First-principles data

compound & symmetry & theory & result & experimental value \\
\hline
PuAg4F10 & I4/m & r²SCAN+U & Js 0.11 T; spin polarization at EF 100 % & - \\
InYTl2Br6 & R3 & r²SCAN+rVV10 & distance between the nearest yttrium and bromine atoms 2.78 Å; distance between the nearest indium and bromine atoms 3.15 Å; distance between the nearest thallium and bromine atoms 3.27 Å & - \\
Mg2ZrRh4Ga & P4/mmm & DFT (r2SCAN) & per-atom electron population of the occupied Ga(4p) states 2.5; DOS-weighted average of E − EF over occupied Ga 4p states -3.53 eV & - \\
Co7Fe & Fmmm & DFT (r2SCAN) & DOS(EF) 0.59 per eV per atom & - \\
PtFeV6 & Amm2 & DFT (r2SCAN) & density of states at the Fermi level with spin-orbit coupling 0.73 per eV per atom; cohesive energy including spin-orbit coupling 4.93 eV atom⁻¹ & - \\
SnIn2La3 & P-3m1 & DFT (r2SCAN) & G 11.2 GPa; Young's modulus E 31.4 GPa; transverse contraction ratio 0.40; ρ 6.83 g cm⁻³; bulk modulus −V(∂P/∂V) 51.8 GPa; universal anisotropy factor AU 19 & - \\
ordered Cs0.25Na0.5Li0.25Cl & Cmcm & r²SCAN+rVV10 & distance between the nearest lithium and chlorine atoms 2.29 Å; distance between the nearest sodium and chlorine atoms 2.75 Å; distance between the nearest cesium and chlorine atoms 3.40 Å & - \\
RuAg2KBr8 & P-1 & r²SCAN+rVV10 & average K Bader charge 0.84 e; average Ag Bader charge 0.58 e; average Ru Bader charge 1.05 e; average Br Bader charge -0.38 e & - \\
Al2Ir2Ca & P4/mbm & DFT (r2SCAN) & imaginary dielectric function ε2 (interband only) at 3 eV 9.7; imaginary dielectric function ε2 (interband only) at 5 eV 8.8 & - \\
NbTa2C2 & C2/c & DFT (r2SCAN) & formation energy per atom -0.65 eV atom⁻¹ & - \\
Rb2KPb2F7 & C2/m & r²SCAN shifted to the HSE06 gap + spin-orbit coupling & direct optical absorption onset E_onset at 1 μm⁻¹ 4.79 eV; theoretical excess of the optical onset over the energy gap 0.17 eV; direct optical absorption onset E_onset at 10 μm⁻¹ 4.87 eV; optical absorption coefficient for vertical transitions at a wavelength of 589 nm 0.00 per μm; photovoltaic efficiency limit of a 0.5 μm film from direct optical transitions 0.0 % & - \\
Mg5Ga4Bi & P4/mmm & DFT (r2SCAN) & DOS(EF) 0.37 per eV per atom & - \\
C14H8Mn2N2O10 & P21/c & r²SCAN+rVV10 & dE_g/dP -148 meV/GPa; theoretical band-gap deformation potential dE_g/d ln V 2.70 eV; theoretical aV (lowest direct gap) 2.72 eV; d ln M/d ln V -0.01; bulk modulus −V(∂P/∂V) 18.2 GPa & - \\
Bi11Sb & Cm & r²SCAN+rVV10 & per-atom electron population of the occupied Sb(5p) states 3.2; DOS-weighted average of E − EF over occupied Sb 5p states -2.80 eV & - \\
TiRbI3 & P1 & r²SCAN+U+rVV10 & distance between the nearest titanium and iodine atoms 2.91 Å; distance between the nearest rubidium and iodine atoms 3.67 Å & - \\
Co2CuCl6 & C2/c & r²SCAN+U+rVV10 & average volume per atom 23.6 A^3/atom & - \\
Bi4Ni4Hf3 & I-42m & DFT (r2SCAN) & average volume per atom 21.1 A^3/atom & - \\
Zn2Pd4TiMg & P4/mmm & DFT (r2SCAN) & wavelength of the reflectance dip 420 nm; minimum reflectance of the dip 47 % & - \\
C26H24Cl2CoN8O10S2 & P-1 & r²SCAN+rVV10 & formation energy per atom -0.08 eV atom⁻¹ & - \\
Na2LaAtO6 & R-3 & DFT (r2SCAN) & me* in the ab plane 0.87 m_0; electron effective mass me* along the c direction 0.82 m_0 & - \\
Ba5Cr3O13 & P21 & r²SCAN+U & avg. Bader vol. (Ba) 24.9 Å³; avg. Bader vol. (Cr) 7.5 Å³; avg. Bader vol. (O) 17.2 Å³ & - \\
SnGaRh2La & P4/nmm & DFT (r2SCAN) & per-atom electron population of the occupied La(5d) states 2.0; DOS-weighted average of E − EF over occupied La 5d states -2.54 eV; per-atom electron population of the occupied La(4f) states 0.2; DOS-weighted average of E − EF over occupied La 4f states -1.80 eV; per-atom electron population of the occupied Rh(4d) states 8.4; DOS-weighted average of E − EF over occupied Rh 4d states -2.52 eV & - \\
ZnCuTa2 & P4mm & DFT (r2SCAN) & resistivity × MFP, worst axis 15.2 ×10⁻¹⁶ Ω m² & - \\
Cs5OBr2 & C2 & r²SCAN+rVV10 & formation energy per atom -1.41 eV atom⁻¹ & - \\
Ga3IrRh2Ti3 & P-62m & DFT (r2SCAN) & absolute local spin moment on Ti including SOC 0.39 Bohr magnetons; total spin moment M_spin with spin–orbit coupling (SOC) 0.53 μB per formula unit & - \\
ordered BaPt3Ge0.5Si0.5 & C2/m & DFT (r2SCAN) & L* 78; colour parameter a* 0.00; yellowness (b*) 0.00; chroma in the CIE L*a*b* colour space 0.00 & - \\
NiSrSb & P-6m2 & r²SCAN+rVV10 & resistivity × MFP, worst axis 39.3 ×10⁻¹⁶ Ω m² & - \\
PbTiO3 & P21/m & DFT (r2SCAN) & K0 53 GPa & PbTiO3 (tetragonal perovskite, P4mm): bulk modulus = 88 GPa (single crystal, Brillouin light scattering) \\
PuCu5Br12 & C2/m & r²SCAN+rVV10 & Js 0.075 T; spin polarization at EF 97 % & - \\
RbSi & I41/acd & DFT (r2SCAN) & average volume per atom 33.6 A^3/atom & RbSi (P-43n): volume = 34.66 Å³/atom (293 K, diffraction) \\
C5H12BrNO & P21/m & r²SCAN+rVV10 & ΔE(VB1–VB2) 0.00 eV & - \\
AgNiO5As & P-1 & r²SCAN+U & me* at 13° from the (010) plane normal 2.0 m_0; electron effective mass along an axis tilted 26 degrees from [101] 9.1 m_0; electron effective mass along an axis tilted 6 degrees from [10−1] 28 m_0 & - \\